Calculated properties

PBE0@PBE run on LaMg2O6Ta (space group R-3, No. 148), Y_La center, on 1 of 4 sublattice sites finished: calculated widest band gap in the vicinity of the Fermi level = 6.843 eV, calculated E_LUMO − E_HOMO = 6.843 eV
LDA run on ordered AlP0.75As0.25 (space group Amm2, No. 38), C_As center, 1-in-4 doping, with -1.2% equibiaxial strain parallel to (001) finished: calculated widest band gap in the vicinity of the Fermi level = 1.255 eV, calculated E_LUMO − E_HOMO = 0.000 eV
HSE06+D3(BJ) run on C, F substituting for C in a sheet, 1 in 32 (remark: doubtful) finished: calculated widest band gap in the vicinity of the Fermi level = 0.452 eV, net μ_spin per cell = 0.000 μ_B, largest atomic spin magnetic moment = 0.000 μ_B
HSE run on ordered Bi2Se1.5Te1.5 (space group Cm, No. 8), neutral V_Te center (site 1 of 3), supercell of 30 atoms finished: calculated widest band gap in the vicinity of the Fermi level = 0.464 eV, calculated E_LUMO − E_HOMO = 0.464 eV
GGA-PBEsol run on O6Si2Ti (space group C222, No. 21) finished: calculated widest band gap in the vicinity of the Fermi level = 4.024 eV, calculated E_LUMO − E_HOMO = 4.024 eV
HSEsol run on ordered W0.75Mo0.25S2 (space group Imm2, No. 44), Sb_Mo center, on 1 of 4 sublattice sites finished: calculated widest band gap in the vicinity of the Fermi level = 0.727 eV, calculated E_LUMO − E_HOMO = 0.000 eV; vs expt.: W0.75Mo0.25S2 (alloy, P63/mmc): optical gap 1.9 eV (1 layer, reflectance contrast at room temperature)
LDA run on zirconium(IV) selenide (space group P-3m1, No. 164), Cl_Se center, 1-in-18 doping, with +0.75% equibiaxial strain parallel to (0001) finished: calculated widest band gap in the vicinity of the Fermi level = 0.239 eV, calculated E_LUMO − E_HOMO = 0.000 eV; vs expt.: undoped ZrSe2 (P-3m1): band gap 1.12 eV (single crystal, optical absorption)
HSE06+D3(BJ) run on MgCdSn2O6 (space group R3) finished: calculated widest band gap in the vicinity of the Fermi level = 3.372 eV, calculated E_LUMO − E_HOMO = 3.372 eV